First-principles data

Experiment gives In5P2As3 (alloy, F-43m) a band gap of 0.79 eV (film, 77 K, photoluminescence). When In5P2As3 [Imm2] (+0.75% biaxial strain in the (010) plane) is calculated with HSE06, the calculated electronic band gap is 0.65 eV.
When monoclinic PdCu4Al4Sn [Cm] ((001)-plane biaxial strain: +1.5%) is calculated with PBEsol, the total energy per atom referenced to zero strain is 3.959 meV/atom and the average in-plane stress (tensile positive) is 3.021 GPa.
We ran PBEsol on rhombohedral ordered Hf0.6Zr0.4N [R-3m] (uniaxially strained by +1% along [1-100]) and found that its density of states N(E) averaged over approximately EF ± 0.2 eV is 0.323 states/eV per atom, its total energy per atom referenced to zero strain is 1.243 meV/atom and its uniaxial normal stress (compression negative) is 3.562 GPa.
When Ba2Zr2N3F3 [P4mm] (-1.5% biaxial strain in the (001) plane) is calculated with PBE, the cell length a is 4.245 Å, the lattice parameter c is 9.612 Å, the density ρ is 5.331 g/cm³, the mean NN distance is 2.247 Å, the minimum first-shell distance around N is 1.920 Å and the largest N–ligand distance in the first coordination shell is 2.156 Å.
When Heusler TiCo2Sn [Fm-3m] (uniaxially strained by +1% along [110]) is calculated with PBEsol (remark: doubtful), the density of states N(E) averaged over approximately EF ± 0.2 eV is 0.412 states/eV per atom and the spin polarization near the Fermi level is 36.73 %.
We ran CHGNet 0.3.0 (machine-learned potential) on tetragonal Sr2CdAlBi4 [I-4m2] ((001)-plane biaxial strain: -1.5%) (remark: doubtful: it relaxed to a cell whose proportions differ from the given one's by over 8%) and found that its total energy per atom referenced to zero strain is 1.778 meV/atom and its average in-plane stress (tensile positive) is -0.663 GPa.
When tetragonal Fe2Co3Ni3 [P4mm] is calculated with EAM (force field), the isotropic shear modulus μ (Hill approximation) is 60.32 GPa, the VRH Young's modulus is 160.7 GPa, the C11 is 193.4 GPa, the C12 is 143.4 GPa, the C13 is 143.1 GPa and the C33 is 192.6 GPa.
We ran MACE-MPA-0+D3(BJ) (machine-learned potential) on InAlO3 [R3c] and found that its C44 is 91.20 GPa.